crystal; space group; case; functional; volume per atom [Å3/atom]; observed
karrooite (magnesium dititanate); -; (001) biaxial strain, ε = -1%; rigid-ion Morse (force field); 11.5; unstrained MgTi2O5 (Cmcm): volume 11.37 Å³/atom (diffraction)
gold monoselenide; #225; -; PBE+D4; 20.0; AuSe (C2/m): volume 23.11 Å³/atom (diffraction)
SrHfBr2; #164; -; PET-MAD-S 1.6 (machine-learned potential); 24.8; -
Hf5ZrN6; #187; external pressure of 8 GPa; AM05; 11.2; -
Ga2AsBi; P-4m2; -2.25% biaxial strain in the (110) plane; AM05; 27.0; -
La2SnN2S2; #187; -; PBEsol; 20.0; -
wurtzite indium antimonide; #186; -; PET-MAD-S 1.6+D3(BJ) (machine-learned potential); 34.4; InSb (F-43m): volume 33.98 Å³/atom (diffraction)
TiCr3Al2C2; P3m1; +3% uniaxial strain along [11-20]; PBEsol; 11.6; -
MnFe2; Fmmm; -4.5% biaxial strain in the (001) plane; PBE; 10.6; -
CrNiSb; #189; (0001) biaxial strain, ε = -0.5%; PBEsol; 15.4; -
TiMo; Cmmm; -; LDA; 15.0; -
GaAlP2; #160; (0001) biaxial strain, ε = -3.6%; PBEsol; 19.2; -